Within Tersoff (force field), rhombohedral Ge<sub>3</sub>Si<sub>7</sub> (space group R3m) (-0.75% biaxial strain in the (0001) plane) is found to have a volume of 20.5 Å³ per atom.
Within PET-OMat-S (machine-learned potential), tetragonal CdMgSe<sub>2</sub> (space group P-4m2) (-1.5% biaxial strain in the (100) plane) is found to have a volume of 27.9 Å³ per atom.
ScAg4 (space group I4/m) was studied in MS0, where its volume equals 17.5 Å³ per atom. Experimentally, ScAg4 (I4/m) has a volume of 17.58 Å³/atom (diffraction).
cubic Cu<sub>3</sub>Ir (space group Pm-3m) was studied in SevenNet-0 (machine-learned potential), where its volume equals 12.6 Å³ per atom.